Computed values

BaSr₃Sb₂O in I4mm; MACE-MPA-0 (machine-learned potential); shear modulus (VRH average): 24.86 GPa; Hill Young's modulus EH: 61.32 GPa; second-order elastic constant C11: 75.06 GPa; second-order elastic constant C12: 22.31 GPa; second-order elastic constant C13: 20.68 GPa; second-order elastic constant C33: 67.77 GPa
ScNiAlN in P4/nmm, (100) facet, slab thickness = 5.0 Å; r2SCAN; vacuum work function: 3.70 eV
Pb₃Zn₂S₅ in Cm, neutral vacant S site (site 1 of 5), 30-atom supercell; LDA; computed widest DOS gap near the Fermi level EF: 0.763 eV; computed energy gap between occupied and unoccupied states: 0.000 eV
Sn₂Si₅C in Pm, neutral antisite Si on the C sublattice, 32-atom supercell; r2SCAN; D(E) averaged from about 0.4 eV below to about 0.4 eV above EF: 0.179 states/eV per atom
La₂Ni₂In in P4/mbm, (100) facet, slab thickness = 7.5 Å; r2SCAN; vacuum work function: 2.57 eV
V₃Mo in Fm-3m, (110) facet, slab thickness = 8.5 Å; WC (remark: doubtful: it includes the strain energy of another functional's geometry); E_surf: 2.86 J/m^2
Sr₈Ca in I4/mmm, (100) facet, slab thickness = 12.4 Å; PBEsol (remark: doubtful); D(E) averaged from about 0.2 eV below to about 0.2 eV above EF: 1.492 states/eV per atom
CdZnS₂ in Pmn2₁, (100) facet, slab thickness = 3.9 Å; r2SCAN; E_surf: 0.37 J/m^2
PbB₂ZrO₆ in R-3, Bi-on-Pb substitution, substituted fraction x = 1/7; r2SCAN; total magnetization of the cell: 1 μ_B; maximum local spin moment: 0.355 μ_B
CsCuBr₃ (cesium copper tribromide) in I4/mmm; TM (remark: doubtful: the gap is so narrow that the bands may be inverted); hole eff. mass (directional harmonic avg.): 0.289 mₑ
Zr5FeSb3 in P63/mcm, Bi substituting for Sb, 1 in 12; PBEsol+DMFT; largest instantaneous d-electron local moment: 1.977 μ_B
AgIn₆Au₅Sn₃ in P1, neutral antisite Sn on the Au sublattice (next to 1 Ag, 6 In and 1 Sn), supercell size: 30 atoms, reference: pure elements; optB88-vdW (remark: doubtful: it includes the strain energy of another functional's geometry); defect formation enthalpy ΔHf: 1.12 eV
Sc5Pd4Al in P4/mmm, (110) surface, 9.3 Å film; r2SCAN; D(E) averaged from about 0.2 eV below to about 0.2 eV above EF: 0.585 states/eV per atom
BaCa₂Mg in P4/mmm, In-on-Mg substitution, substituted fraction x = 1/8; PBEsol; substitution energy E_sub: -0.96 eV
Ca5Mg in P-6m2, neutral H interstitial, 24-atom cell, Mg-rich; SevenNet-l3i5 (machine-learned potential); defect formation enthalpy ΔHf: -1.11 eV
Mg₂B in C2/m; HSE06; computed VBM–CBM gap: 0.00 eV
Cu₃Si (tricopper silicide) in Pm-3m, (111) facet, slab thickness = 6.2 Å; LDA; D(E) averaged from about 0.2 eV below to about 0.2 eV above EF: 0.382 states/eV per atom
In₄AsSb₃ in P3m1, neutral vacant In site (site 1 of 4), 32-atom supercell; HSE12s; D(E) averaged from about 0.4 eV below to about 0.4 eV above EF: 0.293 states/eV per atom
NiGeO3 in R-3, (11-20) surface, 4.9 Å film; HSE06; computed VBM–CBM gap: 3.15 eV
YIrSi in Pnma, neutral vacant Si site, 24-atom supercell; PBEsol; D(E) averaged from about 0.4 eV below to about 0.4 eV above EF: 0.505 states/eV per atom
Mg₂YPd₅ in I4/mmm, Cd-on-Mg substitution, substituted fraction x = 1/8; HSE06; substitution energy E_sub: 0.63 eV
RhMnSe₄ in P2/m, 2D sheet, 2L; rev-vdW-DF2 (remark: doubtful: this method may have relaxed the cell to another structure than the given one); net magnetic moment μ: 0.35 Bohr magnetons per atom
Ba₂MnNiAs₂N in P1; PBEsol; average volume per atom: 20.3 Å³ per atom
Ca₂WO₅ in C2, Ag-on-Ca substitution, substituted fraction x = 1/8; HSE06; computed widest DOS gap near the Fermi level EF: 2.538 eV; computed energy gap between occupied and unoccupied states: 2.201 eV; total magnetization of the cell: 1 μ_B; maximum local spin moment: 0.455 μ_B
In₂AsBi in I-42d, (110) facet, slab thickness = 4.6 Å; HSE06; VBM depth below vacuum: 5.04 eV
Hf₅AlPb₂ in I4/mcm, (101) facet, slab thickness = 7.4 Å; r2SCAN; E_surf: 1.64 J/m^2
In₂AlP₃ in Cmc2₁, (110) facet, slab thickness = 4.0 Å; HSE06; VBM depth below vacuum: 6.12 eV
Zr₂Zn₃Al₃ in Pmmm, neutral antisite Zn on the Zr sublattice, 32-atom supercell; BEEF-vdW; D(E) averaged from about 0.4 eV below to about 0.4 eV above EF: 0.348 states/eV per atom
monoclinic gadolinia in C2/m; DSH; computed widest DOS gap near the Fermi level EF: 6.114 eV; computed energy gap between occupied and unoccupied states: 6.114 eV; maximum local spin moment: 6.983 μ_B [measured: optical gap 5.1 eV (roughly, at an unstated temperature, by electron energy-loss spectroscopy, on a thinned polycrystal)]
Ra₂MgSb₂ in Ibam, neutral Sb self-interstitial, supercell size: 30 atoms, reference: pure elements; r2SCAN; defect formation enthalpy ΔHf: 2.01 eV
Mg₃ZnO₄ in P4/nmm, (100) facet, slab thickness = 4.5 Å; r²SCAN+rVV10; E_surf: 2.58 J/m^2
Sc₄Pt₂AgCu in R-3m, neutral vacant Cu site, 32-atom supercell; r2SCAN; D(E) averaged from about 0.4 eV below to about 0.4 eV above EF: 0.649 states/eV per atom